Calculated properties

At the DFT-r2SCAN level, Nb₄O (I4/mmm) shows a volume of 15.4 Å³ per atom.

According to DFT-r2SCAN, Ag₄BPt₅ (Cm) has a volume of 15.2 Å³ per atom.

At the r2SCAN+rVV10 level, Cd₄Li₃SbTe₈ (P4̄) shows a volume of 33.0 Å³ per atom.

At the DFT-r2SCAN level, MoP₂ (Cmc2₁) shows a volume of 14.8 Å³ per atom.

According to DFT-r2SCAN, Li4Ca3Ge2N6 (C2/m) has a volume of 11.7 Å³ per atom.

At the r2SCAN+U+rVV10 level, Mn₅O₁₂Pb₂ (C2/m) shows a volume of 13.1 Å³ per atom.

According to DFT-r2SCAN, Au₆Ba₂CsCu₃₂La₁₈ (R3̄m) has a volume of 23.3 Å³ per atom.

At the DFT-r2SCAN level, Cu₃Ti (P6₃/mmc) shows a volume of 12.7 Å³ per atom.

According to DFT-r2SCAN, C₈GeNb₄Sc₄Zr₂ (P2/m) has a volume of 13.8 Å³ per atom.

According to DFT-r2SCAN, AgAu₂O₁₂V₃ (C2/c) has a volume of 15.4 Å³ per atom.

When KLaO2 (R-3m) is measured, the volume is 18.49 Å³/atom (diffraction). At the r2SCAN+rVV10 level, KLaO₂ (R3̄m) shows a volume of 18.3 Å³ per atom.

According to DFT-r2SCAN, Be2SiC2 (P-4m2) has a volume of 8.2 Å³ per atom.

According to r2SCAN+rVV10, SrNdCoSi (P4/nmm) has a volume of 27.2 Å³ per atom.

According to DFT-r2SCAN, AsInMgTe (R3m) has a volume of 30.9 Å³ per atom.

At the DFT-r2SCAN level, CdLaNO (R3̄m) shows a volume of 16.3 Å³ per atom.

Experimentally, BiKS2 (R-3m) has a volume of 27.18 Å³/atom (293 K, diffraction). At the rev-vdW-DF2 level, β-BiKS₂ shows a volume of 26.9 Å³ per atom.